DFT results

1. LaV3O6 (lanthanum vanadium oxide) (space group C2/m): HSE06 atomic volume 13 A^3/atom
2. WNi3P5 (space group P4/mmm): r2SCAN+rVV10 atomic volume 14 A^3/atom
3. FeGeS2 (space group C222): r2SCAN+rVV10 atomic volume 21 A^3/atom
4. Pt2SnVSe6 (platinum tin vanadium selenide) (space group Pm): r2SCAN+rVV10 atomic volume 22 A^3/atom
5. ZrRuO4 (space group P2/m): r²SCAN atomic volume 12 A^3/atom
6. Sm4EuNi3C (samarium europium nickel carbide) (space group Cmcm): r²SCAN atomic volume 22 A^3/atom
7. KAgF4 (potassium silver fluoride) (space group Cmcm): HSE06 atomic volume 18 A^3/atom; vs measured: KAgF4 (I4/mcm): volume 16.46 Å³/atom (diffraction)
8. Cs6GaSb3 (cesium gallium antimonide) (space group P21/m): r2SCAN+rVV10 atomic volume 43 A^3/atom; vs measured: volume 44.01 Å³/atom (diffraction)
9. VSnAs2 (vanadium tin arsenide) (space group Pmmn): r2SCAN+rVV10 atomic volume 20 A^3/atom
10. intermetallic NiAuSn2Bi4 (space group Pmn21): r2SCAN+rVV10 atomic volume 26 A^3/atom
11. BaSr3Si2 (barium strontium silicide) (space group Pmn21): r2SCAN+rVV10 atomic volume 34 A^3/atom
12. BaCo2NbN3 (barium cobalt niobium nitride) (space group P-4m2): r²SCAN atomic volume 14 A^3/atom
13. TaPtTe3 (tantalum platinum telluride) (space group P21/m): r2SCAN+rVV10 atomic volume 27 A^3/atom
14. BaIn2ZrSe6 (barium indium zirconium selenide) (space group P21/c): r²SCAN atomic volume 28 A^3/atom
15. InCrBr7 (indium chromium bromide) (space group P-1): r2SCAN+U+rVV10 atomic volume 29 A^3/atom
16. LaYCo2C2 (space group P42/mcm): r²SCAN atomic volume 16 A^3/atom